formula & space group & system & experimental value & functional & result \\
\hline
Fe3PtNi2 & Cmmm & [001], [100] shear strain component = +1.2% & - & PBEsol & mean nearest-neighbour distance 2.491 Å; shortest center-to-vertex distance in the Fe coordination polyhedron 2.456 Å; d_max from Fe to its first coordination shell 2.587 Å \\
Mo4Co3Ir & Pmm2 & external pressure of 2 GPa & - & SCAN+rVV10 & density of electronic states g(E) within roughly 0.2 eV on either side of the Fermi level 0.872 states/eV per atom \\
Ge & C2/m & - & Ge (Fd-3m): volume = 22.63 Å³/atom (diffraction) & PBEsol & V/N 24.6 Å3/atom \\
hexagonal Mg2Ni & - & [11-20], [1-100] shear strain component = +2.25% & - & optB88-vdW & calculated Eg 0.00 eV \\